DD-RSH-CAM, as a correction to r²SCAN gives the pyrite-type MgTe2(100) surface a DD-RSH-CAM electron affinity of 3.54 eV and an IP (DD-RSH-CAM, most stable surface) of 5.56 eV. DD-RSH-CAM, as a correction to r²SCAN predicts that the RbPO3(001) surface [Pnma] (remark: the crystal distorts in a learned potential) has a DD-RSH-CAM electron affinity of -0.41 eV and an IP (DD-RSH-CAM, most stable surface) of 9.56 eV. DD-RSH-CAM, as a correction to r²SCAN+rVV10 predicts that the B1 CaSe(100) surface has a DD-RSH-CAM electron affinity of 1.90 eV and an IP (DD-RSH-CAM, most stable surface) of 5.50 eV. As measured, CaSe (Fm-3m) has an electron affinity of 2.32 eV (temperature dependence of conductivity and thermionic emission). DD-RSH-CAM, as a correction to r²SCAN+rVV10 gives the InSnCl3(0001) surface [R-3] (remark: about 0.6 eV more on a face of like energy) a DD-RSH-CAM electron affinity of 1.74 eV and an IP (DD-RSH-CAM, most stable surface) of 5.69 eV. DD-RSH-CAM, as a correction to r²SCAN+rVV10 predicts that the AgBSe2(110) surface [I-42d] has a DD-RSH-CAM electron affinity of 3.03 eV and an IP (DD-RSH-CAM, most stable surface) of 5.79 eV. DD-RSH-CAM, as a correction to r²SCAN+rVV10 predicts that the GeTe2(101) surface [I-42d] has a DD-RSH-CAM electron affinity of 4.22 eV and an IP (DD-RSH-CAM, most stable surface) of 5.07 eV. DD-RSH-CAM, as a correction to r²SCAN+rVV10 predicts that the (11-20) surface of 24R-SiC [R3m] has a DD-RSH-CAM electron affinity of 3.78 eV and an IP (DD-RSH-CAM, most stable surface) of 6.61 eV. Experiment gives SiC (4H, P63mc) an electron affinity of 3.17 eV. Experiment gives SiC (cubic, F-43m) an ionisation energy of 7 eV (photoemission threshold). DD-RSH-CAM, as a correction to r²SCAN+rVV10 gives the (010) surface of MgAl2GeN4 [Pmn21] (remark: about 0.4 eV less on a face of like energy) a DD-RSH-CAM electron affinity of 1.13 eV and an IP (DD-RSH-CAM, most stable surface) of 6.80 eV. DD-RSH-CAM, as a correction to r²SCAN+rVV10 predicts that the Mg2P2Se6(0001) surface [R-3] has a DD-RSH-CAM electron affinity of 3.50 eV and an IP (DD-RSH-CAM, most stable surface) of 6.79 eV. DD-RSH-CAM, as a correction to r²SCAN gives the Pb5Bi2Te8(0001) surface [P-3m1] a DD-RSH-CAM electron affinity of 4.32 eV and an IP (DD-RSH-CAM, most stable surface) of 5.18 eV. DD-RSH-CAM, as a correction to r²SCAN predicts that the Ba3Ga2O6(001) surface [I4/mmm] has a DD-RSH-CAM electron affinity of 1.64 eV and an IP (DD-RSH-CAM, most stable surface) of 5.38 eV. DD-RSH-CAM, as a correction to r²SCAN gives the Pb3(PO4)2(100) surface [C2/c] a DD-RSH-CAM electron affinity of 1.03 eV and an IP (DD-RSH-CAM, most stable surface) of 7.20 eV. DD-RSH-CAM, as a correction to r²SCAN+rVV10 predicts that the Bi2SnTe4(0001) surface [R-3m] has a DD-RSH-CAM electron affinity of 4.34 eV and an IP (DD-RSH-CAM, most stable surface) of 4.86 eV. DD-RSH-CAM, as a correction to r²SCAN+rVV10 predicts that the wurtzite LiBr(10-10) surface [P6_3mc] has a DD-RSH-CAM electron affinity of 0.84 eV and an IP (DD-RSH-CAM, most stable surface) of 9.17 eV. DD-RSH-CAM, as a correction to r²SCAN predicts that the (101) surface of GaAl2N3 [Cm] has a DD-RSH-CAM electron affinity of 1.61 eV and an IP (DD-RSH-CAM, most stable surface) of 7.06 eV. DD-RSH-CAM, as a correction to r²SCAN gives the (010) surface of orthorhombic BeSiN2 [Pna21] a DD-RSH-CAM electron affinity of 0.62 eV and an IP (DD-RSH-CAM, most stable surface) of 8.11 eV. DD-RSH-CAM, as a correction to r²SCAN predicts that the (11-23) surface of In3O3N [R-3m] (remark: about 0.3 eV less on a face of like energy) has a DD-RSH-CAM electron affinity of 4.68 eV and an IP (DD-RSH-CAM, most stable surface) of 6.65 eV. DD-RSH-CAM, as a correction to r²SCAN gives the Ba(SCN)2(100) surface [C2/c] a DD-RSH-CAM electron affinity of 1.47 eV and an IP (DD-RSH-CAM, most stable surface) of 8.25 eV. DD-RSH-CAM, as a correction to r²SCAN gives the (100) surface of BeHgSi2P4 [I-4] a DD-RSH-CAM electron affinity of 3.81 eV and an IP (DD-RSH-CAM, most stable surface) of 5.69 eV. DD-RSH-CAM, as a correction to r²SCAN+rVV10 predicts that the SiTe(010) surface [Cmc2_1] has a DD-RSH-CAM electron affinity of 3.92 eV and an IP (DD-RSH-CAM, most stable surface) of 4.88 eV. DD-RSH-CAM, as a correction to r²SCAN predicts that the CaB2C6(010) surface [Fmm2] has a DD-RSH-CAM electron affinity of 1.55 eV and an IP (DD-RSH-CAM, most stable surface) of 2.68 eV. DD-RSH-CAM, as a correction to r²SCAN+rVV10 predicts that the Cd2P2Se6(0001) surface [R-3] has a DD-RSH-CAM electron affinity of 3.94 eV and an IP (DD-RSH-CAM, most stable surface) of 6.43 eV. DD-RSH-CAM, as a correction to r²SCAN+rVV10 gives the (010) surface of ZnBeSi2N4 [Pc] a DD-RSH-CAM electron affinity of 0.88 eV and an IP (DD-RSH-CAM, most stable surface) of 7.74 eV.